First-principles data

Formula & Space group & Case & Theory & Remark & Result & measured \\
\hline
Nb3N2 & R-3c & (10-11) surface, 4.3 Å film & HISS & - & density of states within about 0.2 eV of the Fermi level 0.183 states/eV per atom & - \\
CaHfSiO5 & C2/c & point defect Lu_Ca, 25% Lu substitution & DD-r2SCANH & - & computed widest gap near the Fermi level 6.995 eV; computed gap between filled and empty levels 0.000 eV & - \\
Li6S2Se & I4/mmm & - & vdW-DF & doubtful & electron effective mass 0.37 electron masses & - \\
La3Cu & Pnma & - & r2SCAN+SOC & - & density of states within about 0.4 eV of the Fermi level 1.173 states/eV per atom & - \\
ordered W0.625Mo0.375(110) slab & P4/mmm & 11.1 Å thin film & DFT-r2SCAN & - & surface energy 3.37 J/m² & - \\
V2OF4 & P-1 & point defect Vac_F× (3-fold site), 28 atoms/cell & PBEsol+U & - & net spin moment of the cell 17 μB; largest spin moment on one atom 2.570 μB & - \\
hcp Fe & P63/mmc & point defect Ti_Fe, 1 of 36 replaced & GAM & doubtful: it includes the strain energy of another functional's geometry & substitution energy -6.36 eV & - \\
CdZnS2 & I-4m2 & Se substituting for S (next to 2 Cd and 2 Zn), 1 in 16 & r2SCAN+D4+SOC & - & computed widest gap near the Fermi level 1.794 eV; computed gap between filled and empty levels 1.794 eV & - \\
tetragonal SrHfO3 & I4/mcm & Mg substituting for Hf, 1 in 8 & DFT-PBEsol & - & substitution energy 7.76 eV & - \\
Au2Cu3In & P-62m & - & DFT-r2SCAN & - & formation energy 0.00 eV per atom & - \\
Ag7In3 & P-1 & neutral Ag vacancy (site 1 of 4), 30-atom cell, In-rich & PET-OMAD-S (machine-learned potential) & - & formation energy 0.43 eV & - \\
LaRhAsO & P4/nmm & point defect Sb_As, 1 of 8 replaced & SevenNet-0 (machine-learned potential) & - & substitution energy 0.20 eV & - \\
Ti3Mo2Cu & P4/mmm & - & DFT-r2SCAN & - & density of states within about 0.4 eV of the Fermi level 1.086 states/eV per atom & - \\
FrCdI3(001) slab & C2/m & 12.2 Å thin film & HISS+SOC & doubtful: it includes the strain energy of another functional's geometry & surface energy 0.04 J/m² & - \\
ordered Fr2MgSe0.5S1.5 & Cm & - & MS-PBEl & - & formation energy -1.27 eV per atom & - \\
NbV2W9 & Immm & - & BLYP & doubtful: it includes the strain energy of another functional's geometry & energy of mixing from VW3 and NbW3 in the Fm-3m structure 8.449 meV/atom & - \\
Gd6MoO12 & R-3 & point defect N_O (next to 4 Gd), 4.17% N substitution & DFT-r2SCAN & doubtful & net spin moment of the cell 83 μB; largest spin moment on one atom 6.745 μB & - \\
ordered Ga0.25Al0.75N & P21 & point defect Mg_Al (site 2 of 3), 1 of 12 replaced & DFT-HSE06 & doubtful: a missing or small moment may come from starting with too little spin, or none & computed widest gap near the Fermi level 4.691 eV; computed gap between filled and empty levels 0.000 eV & Ga0.25Al0.75N (alloy, wurtzite, P63mc): band gap 5.25 eV (film, 300 K, deep-UV photoluminescence) \\
TiO2-II & Pbcn & (110) surface, 10.5 Å film & HISS & - & electron affinity 4.00 eV & TiO2 (phase not stated): electron affinity 4.8 eV (single crystal, (110) face, derived from measured work function minus bulk Fermi level depth, UPS and conductivity) \\
LuSc3H4O4Se4 & Cm & - & DFT-r2SCAN & - & electron effective mass 1.30 electron masses & - \\
Pt4PdCu7 & P-3m1 & point defect Mn_Cu (site 1 of 4), 3.57% Mn substitution & DFT-PBEsol & - & density of states within about 0.4 eV of the Fermi level 0.423 states/eV per atom; spin polarisation near the Fermi level -0.96 %; net spin moment of the cell 4.153 μB; largest spin moment on one atom 3.762 μB & - \\
LaRhPdGa2(100) slab & P4/nmm & 8.7 Å thin film & vdW-DF3-opt2 & - & computed band gap 0.00 eV & - \\
Sc3P2 & Pnma & (010) surface, 5.6 Å film & DFT-r2SCAN & - & density of states within about 0.2 eV of the Fermi level 0.946 states/eV per atom & - \\
UMn4P2(001) slab & P42/mnm & 8.9 Å thin film & DFT-r2SCAN & doubtful: it includes the strain energy of another functional's geometry & surface energy 2.83 J/m² & - \\